[r2SCAN + spin-orbit coupling] tetragonal ordered ZnGe0.5Si0.5P2 (No. 82): S (undoped, τ ∝ 1/DOS, 900 K) = -235 μV K⁻¹
[r2SCAN] ZnTiN2 (I-42d): maximum longitudinal piezoelectric modulus e = 0.17 C/m2, maximum longitudinal piezoelectric strain coefficient = 1.0 pC/N, maximum piezoelectric strain constant in shear = 4.0 pC/N, hydrostatic d coefficient magnitude = 0.0 pC/N, max. longitudinal piezo voltage constant g = 8.1 mV m/N, largest electromechanical coupling k_t² = 0.1 %
[r2SCAN] CuAu2F6 (C2/c) (remark: has imaginary modes): most imaginary phonon frequency = -40 1/cm, frequency of the highest phonon mode = 621 1/cm, highest LO phonon frequency at Γ = 621 1/cm
[r2SCAN+U] tetragonal FeSr2O3Cl (No. 129), at 600 K: cubic anharmonic force as a percentage of the harmonic force at classical thermal displacements = 23, four-phonon share of heat-carrying phonon scattering in per cent = 19, percent of lattice heat conduction due to interband phonon tunneling = 22
[r2SCAN] monoclinic GaK3O3 (No. 12), at 300 K: cutoff frequency for 50% of the phonon heat transport in 100 nm grains = 54 1/cm, cutoff frequency for 90% of the phonon heat transport in 100 nm grains = 309 1/cm
[r2SCAN + spin-orbit coupling] trigonal ordered Cd0.25Zn0.75O (No. 156), p-type transport (remark: The undoped crystal's own electrons and holes change the coefficient by 10 μV/K or more up to 10¹⁸ per cm³ at 600 K and up to 10¹⁹ at 900 K, and the second set's often at heavier doping and lower temperature too. Those values, of which some even have their sign reversed, hang on the gap, and on giving electrons and holes the same relaxation time. r2SCAN usually makes a gap too narrow. HSE06 gives these bands a gap of 1.70 eV): S (300 K, doping 1e+18 cm⁻³) = 665 μV K⁻¹, S (300 K, doping 1e+19 cm⁻³) = 467 μV K⁻¹, S (300 K, doping 1e+20 cm⁻³) = 271 μV K⁻¹, S (300 K, doping 1e+21 cm⁻³) = 84 μV K⁻¹
[r2SCAN+U] orthorhombic CoTeO3 (cobalt tellurite) (No. 62): F_vib(50 K) = 59 meV/atom, F_vib(100 K) = 57 meV/atom, F_vib(200 K) = 47 meV/atom, F_vib(298 K) = 28 meV/atom, F_vib(600 K) = -67 meV/atom, F_vib(1000 K) = -249 meV/atom
[HSE06 + spin-orbit coupling] La2GeMoO8 (I-4), electrons: S (300 K, doping 1e+18 cm⁻³) = -679 μV K⁻¹, S (300 K, doping 1e+19 cm⁻³) = -480 μV K⁻¹, S (300 K, doping 1e+20 cm⁻³) = -283 μV K⁻¹, S (300 K, doping 1e+21 cm⁻³) = -104 μV K⁻¹
[r2SCAN] triclinic Gd2ZnS2O14Te2 (No. 2): constant-volume specific heat capacity at 298 K = 0.404 kJ/(kg K)
[HSE06 + spin-orbit coupling] rhombohedral GeSb2Se4 (No. 160), p-type transport: S (300 K, doping 1e+18 cm⁻³) = 149 μV K⁻¹, S (300 K, doping 1e+19 cm⁻³) = 171 μV K⁻¹, S (300 K, doping 1e+20 cm⁻³) = 70 μV K⁻¹, S (300 K, doping 1e+21 cm⁻³) = 23 μV K⁻¹
[r2SCAN] tetragonal RuScSbO6 (No. 102): scandium phonon band centre = 280 1/cm, ruthenium phonon band centre = 259 1/cm, antimony phonon band centre = 230 1/cm, oxygen phonon band centre = 463 1/cm
[r2SCAN] orthorhombic Pd4La3Ge4 (No. 71): energy of the highest-frequency phonon mode = 28 meV
[r2SCAN+rVV10] Ba2BiFeS5 (Pnma), at 300 K: κ_lat (a axis) = 1.4 W/m-K, κph ∥ b = 1.8 W/m-K, lattice thermal conductivity κl in the c direction = 1.2 W/m-K
[HSE06 + spin-orbit coupling] monoclinic SnTi3O8 (No. 3), electrons in the conduction band: max. power factor/τ (T = 300 K) = 5.7 ×10¹⁰ W/(m K² s), max. power factor/τ (T = 600 K) = 15 ×10¹⁰ W/(m K² s), max. power factor/τ (T = 900 K) = 25 ×10¹⁰ W/(m K² s)
[r2SCAN + spin-orbit coupling] Tc2P3 (C2/m) (remark: The undoped crystal's own electrons and holes change the coefficient by 10 μV/K or more up to 10²¹ per cm³ at 300 K, up to 10²¹ at 600 K and up to 10²¹ at 900 K, and the second set's often at heavier doping and lower temperature too. Those values hang on the overlap, and on giving electrons and holes the same relaxation time. r2SCAN can close a real gap. HSE06 gives these bands no gap): intrinsic σ/τ at 300 K = 130 ×10¹⁸ per Ω m s, intrinsic σ/τ at 600 K = 130 ×10¹⁸ per Ω m s, intrinsic σ/τ at 900 K = 130 ×10¹⁸ per Ω m s
[r2SCAN+rVV10] TeO3 (C2/m), at 600 K: lattice thermal conductivity along the a axis within a single 100 nm grain = 14 W/m-K, intragranular κ_lat along the b axis (grain size 100 nm) = 13 W/m-K, phonon thermal conductivity in the c direction inside one 100 nm grain = 2.7 W/m-K
[r2SCAN] trigonal MgSr3Sb2O9 (No. 164): K0 = 145 GPa
[r2SCAN] monoclinic Ca2Al2SiO7 (C2AS) (No. 4): V/N = 12.4 Å3/atom [experiment: Ca2Al2SiO7 (P-421m): volume = 12.57 Å³/atom (diffraction)]
[r2SCAN + spin-orbit coupling] monoclinic ZnSb2F8 (No. 12), p-type transport: S (300 K, doping 1e+18 cm⁻³) = 722 μV K⁻¹, S (300 K, doping 1e+19 cm⁻³) = 524 μV K⁻¹, S (300 K, doping 1e+20 cm⁻³) = 327 μV K⁻¹, S (300 K, doping 1e+21 cm⁻³) = 138 μV K⁻¹
[r2SCAN+rVV10] triclinic Mg(AsF6)2 (magnesium hexafluoroarsenate) (No. 2), at 300 K: frequency at 50% cumulative lattice thermal conductivity = 50 1/cm, frequency at 90% cumulative lattice thermal conductivity = 147 1/cm
[r2SCAN] Sc4HfN4 (R-3m): DOS at EF with SOC = 0.36 per eV per atom, cohesive energy per atom with spin-orbit coupling (SOC) = 6.49 eV per atom
[r2SCAN] ScAlCO (R-3m), at 300 K: cutoff frequency for 50% of the phonon heat transport in 100 nm grains = 168 1/cm, cutoff frequency for 90% of the phonon heat transport in 100 nm grains = 357 1/cm
[r2SCAN+U and HSE06] triclinic NiSbF5 (No. 2): εs = 11.2
[r2SCAN] tetragonal AlMg2CuSe4 (No. 121), at 300 K: median mean free path (MFP) of heat-conducting phonons = 100 nm, median vg of heat-carrying phonons = 2.2 km/s, median relaxation time of heat-carrying phonons = 41 ps